Computed values

Formula, Space group, Case, Theory, Remark, Result, observed
Ga2Al2As3Sb, Cmm2, -, DFT-PBEsol, -, V/N 24.2 Å3/atom, -
Ti2NAs, P6_3/mmc, fixed Ti2NP cell, DFT-r2SCAN, -, "ρ_ab (phonon-limited, 300 K) 22.18 μΩ cm; c-axis resistivity due to electron-phonon scattering at 300 K 22.45 μΩ cm; e-ph coupling constant 0.212; electron mean free path at 300 K 12.49 nm", -
Fe2AlGa3O8, R-3m, -, DFT-r2SCAN, "not the ground state; doubtful: the run may have ended in a false, metastable or unconverged electronic or spin state; without LO-TO splitting", ω_max(Γ) 766 cm^-1, -
BP, P6_3/mmc, -, vdW-DF3-opt1, -, V/N 17.3 Å3/atom, BP (F-43m): volume = 11.68 Å³/atom (diffraction)
Sc6Cu4AlIn, I4/mmm, -, DFT-HSE06, without LO-TO splitting, ω_max(Γ) 275 cm^-1, -
ScNbO4, C2/c, -, optPBE-vdW, -, electron effective mass m* 1.51 m_e, -
Y2MoO2, I4/mmm, -, SCAN+rVV10, not the ground state; doubtful, electron spin polarization in an energy window around E_F -37.37 %, -
MgSiPAs, I212121, -, mBEEF, -, ΔE_f -0.47 eV/atom, -
CdZn4SeTe4, R3m, -, Stillinger-Weber (force field), -, "C44 21.46 GPa; polycrystalline Poisson's ratio ν (Hill average) 0.320; aggregate compressional wave velocity V_P 3.820 km s⁻¹; speed of sound (shear waves, polycrystal) 1.965 km s⁻¹; Debye temperature derived from elastic moduli 215.3 K", -
BaCuGa, P-6m2, -, DFT-PBEsol, -, ΔE_f -0.19 eV/atom, -
LiBeN, P2_1/c, -, DFT-r2SCAN, -, calculated lowest direct band-gap energy E_dir 3.486 eV, -
La2Ni2SiP, P-6m2, -, DFT-PBEsol, -, bulk modulus B 109 GPa, -